Calculated properties

compound	symmetry	system	expt.	method	remark	result
ordered In0.4Ga0.6P	Cm	-	-	PET-OMat-S (machine-learned potential)	-	incompressibility 68 GPa
Cu8Ga	I4/mmm	+2% strain along [001], no Poisson relaxation	-	WC	-	DOS near EF (about ±0.2 eV) 0.321 states/eV per atom
InAl5P2Sb4	Cm	-	-	r2SCAN-L	-	average volume per atom 27.0 Å³ per atom
MgRuCo2C	P4/mmm	ε_biax = +3% in the (001) plane, all other strains zero	-	SevenNet-0 (machine-learned potential)	-	strain energy 21.37 meV per atom; average in-plane stress (tensile positive) 8.836 GPa
Zn3Cd3Se5Te	C2/m	-	-	PET-MAD-S 1.6 (machine-learned potential)	-	minimum optical phonon frequency ω_min at the Γ point (imaginary modes negative) -95.45 cm⁻¹
Ba2MnTeO6	I4/mmm	-	Ba2MnTeO6 (Fm-3m): ordered moment = 4.34 μB (for Mn, 2.1 K, neutron powder diffraction)	DFT (r2SCAN)	not the ground state	largest atomic spin magnetic moment 4.356 Bohr magnetons
Pt2AgNiSi4	Pm	+3% biaxial strain in the (001) plane	-	DFT (PBEsol)	-	average volume per atom 14.9 Å³ per atom
ordered Sc0.75In0.125Ga0.125N	C2	-	-	DFT (PBEsol)	-	average volume per atom 11.2 Å³ per atom
MgY2Ni9	R3m	-1.5% (10-10) biaxial strain	-	SevenNet-0 (machine-learned potential)	-	average volume per atom 13.7 Å³ per atom
V10CuAu	C2/m	[010], [100] shear strain component = +4.5%	-	r2SCAN+SOC	-	DOS near EF (about ±0.4 eV) 1.018 states/eV per atom
LuZrN2	P4/mmm	-	-	HSE12	-	calculated Eg 0.00 eV
Mn2Au4Cu3	C2/m	-	-	DFT (r2SCAN)	-	average volume per atom 15.0 Å³ per atom
SnSi4Ge4C	Cm	+2.25% biaxial strain in the (100) plane	-	DFT (PBEsol)	-	strain energy 10.73 meV per atom; average in-plane stress (tensile positive) 3.772 GPa
VSn3S4Te4	C2	-	-	hybrid DFT (HSE06)	-	net spin moment 0.14 μ_B/atom
V8Re	I4/mmm	-	-	DFT (PBEsol)	-	ρ 8.380 g/cm^3; average nearest-neighbour interatomic distance 2.553 Å; a-axis length 8.916 Å; c lattice constant 2.960 Å; mean first-shell distance at the V site 2.679 Å
TiNi2Ga	P4/mmm	-	TiNi2Ga (Fm-3m): volume = 12.71 Å³/atom (diffraction)	DFT (PBEsol)	-	average volume per atom 12.6 Å³ per atom